DFT results

At the DFT-HSE06 level, a (100)-oriented YZrAs surface in #129 (10.2 Å film) shows a work function of 3.62 eV.

At the r2SCAN+SOC level, a (10-10)-oriented Ti3Ir2In3 surface in #189 (6.3 Å film) shows a work function of 4.32 eV.

According to DFT-HSE06, a (10-10)-oriented slab of Ti2ZnN (about 13 Å thick, with Hf for the outermost Ti) has a work function of 3.75 eV.

According to r2SCAN+rVV10, the (110) surface of TiAuAl in I4mm (8.3 Å film) has a work function of 4.46 eV.

At the DFT-r2SCAN level, a (101)-oriented Mn2Co4Ga2C surface in #139 (12.6 Å film) (remark: doubtful) shows a work function of 4.34 eV.

At the DFT-PBEsol level, a (100)-oriented CsRbPdSe2 surface in #44 (11.5 Å film) (remark: doubtful) shows a work function of 2.63 eV.

According to r2SCAN+SOC, a (100)-oriented alpha-WB surface (4.7 Å film) has a work function of 4.58 eV.

At the AM05 level, the (010) surface of GaS in Pnnm (9.3 Å film) shows a work function of 4.54 eV. Experiment gives GaS (P63/mmc) a work function of 5.8 eV (ultraviolet photoemission in ultrahigh vacuum).

According to DFT-PBEsol, a (11-20)-oriented La2Pt3NiIn2 surface in #156 (6.9 Å film) has a work function of 3.47 eV.

At the DFT-r2SCAN level, a (001)-oriented Ba2AgO4 surface in #139 (12.9 Å film) shows a work function of 3.52 eV.

At the DFT-r2SCAN level, the (110) surface of MgIr4 in I4/m (17.2 Å film) shows a work function of 5.14 eV.

According to DFT-HSE06, a (110)-oriented Mg3Y4Ru2 surface in #10 (13.6 Å film) has a work function of 3.13 eV.

According to WC, the (001) surface of Nb5In2 in C2/m (14.7 Å film) has a work function of 3.61 eV.

According to DFT-HSE06, a (110)-oriented Ti3TaMn2 surface in #123 (8.4 Å film) has a work function of 4.46 eV.

At the DFT-r2SCAN level, a (010)-oriented Y3Cu4Zn2 surface in #12 (6.4 Å film) shows a work function of 3.65 eV.

According to DFT (LDA), the (010) surface of TiAlV2C4 in C2/m (4.4 Å film) (remark: doubtful: the cells may differ in a second way, such as a distortion that only some of them made, so their differences needn't come from the stated change) has a work function of 4.66 eV.

At the r2SCAN+D3(BJ) level, a 2D slab of GeSeTe in #25 (2 layers) (remark: doubtful) shows a work function of 4.68 eV.

At the DFT-PBEsol level, the (110) surface of RuPtNi3Al5 in P4mm (8.4 Å film) shows a work function of 4.85 eV.

According to DFT-PBEsol, a (10-10)-oriented La3Pt2CuIn3 surface in #189 (13.3 Å film) has a work function of 2.87 eV.

At the DFT-PBEsol level, a (110)-oriented InAl5 surface in #123 (6.3 Å film) shows a work function of 4.43 eV.

According to DFT (LDA), a (010)-oriented Zr2CoGa surface in #11 (7.5 Å film) has a work function of 4.12 eV.

At the vdW-DF-cx level, a (100)-oriented SrMgAu5 surface in #119 (14.3 Å film) shows a work function of 4.54 eV.

According to r2SCAN+rVV10, a (110)-oriented Hf2Au3Cu surface in #99 (7.4 Å film) has a work function of 4.51 eV.

According to HISS, a (100)-oriented ordered Sn0.5Ge0.5S0.5Se0.5 surface in #59 (6.0 Å film) (remark: doubtful) has a work function of 4.27 eV.

At the DFT-PBEsol level, a (110)-oriented CoPt4Pd surface in #123 (3.8 Å film) shows a work function of 5.60 eV.

At the rev-vdW-DF2 level, a (110)-oriented Ca2HgSn surface in #225 (16.0 Å film) (remark: doubtful: the k-mesh, or the interpolation on it, may be too coarse) shows a work function of 3.36 eV.

At the PBEsol+SOC level, a (11-20)-oriented BaIrNiCu surface in #160 (4.2 Å film) shows a work function of 3.94 eV.

According to DFT-r2SCAN, a (11-20)-oriented Pt2PdGe4 surface in #166 (6.0 Å film) has a work function of 4.72 eV.

At the TM level, a (100)-oriented BaRu2BP surface in #107 (8.0 Å film) shows a work function of 3.75 eV.

According to DFT-PBEsol, a (010) film of TaMoSi (about 12 Å thick ({100} on the underlying tetragonal axes)) has a work function of 3.99 eV.

At the DFT-PBEsol level, a (11-20)-oriented Fe2Co3Ni2 surface in #160 (4.9 Å film) shows a work function of 4.42 eV.

At the N12 level, the (110) surface of Mg4Pt5Cu in P4/mmm (8.3 Å film) shows a work function of 3.96 eV.